* In₃Cu₂ [P3̄m1]: r2SCAN meta-GGA mean atomic volume 19 Å^3/atom
* manganese sulfide (MnS) [Cmc2₁]: r²SCANh mean atomic volume 22 Å^3/atom [lab value: MnS (F-43m): volume = 21.95 Å³/atom (diffraction)]
* HgCd₃S₂Te₂ [P3m1]: DFT-LDA mean atomic volume 29 Å^3/atom
* Ag2Zn2In2Te3Se3 [P1]: DFT (PBEsol) mean atomic volume 28 Å^3/atom
* Y₂LaK₃Te₆ [C2/m]: DFT (PBEsol) mean atomic volume 35 Å^3/atom
* Al₂GaBAs₄ [R3m]: DFT (PBEsol) mean atomic volume 20 Å^3/atom
* Ta₂Se [P4/nmm]: HSE12s+SOC mean atomic volume 19 Å^3/atom [lab value: volume = 18.67 Å³/atom (diffraction)]
* Ag₂YbSi₂ [Fmmm]: r2SCAN meta-GGA mean atomic volume 19 Å^3/atom
* Sc₆As₂PSe₃ [C2/m]: DFT-LDA mean atomic volume 19 Å^3/atom
* ZnSc₂GeN₄ [I4̄], +1.6% biaxial strain in the (110) plane: MACE-MPA-0 (machine-learned potential) mean atomic volume 13 Å^3/atom
* Lu₂O₂Te [P3̄m1], +0.5% biaxial strain in the (10-10) plane: HSE06 hybrid DFT mean atomic volume 18 Å^3/atom
* CdPb₂I₆ [P3̄1m], -0.75% biaxial strain in the (0001) plane: DFT-LDA mean atomic volume 38 Å^3/atom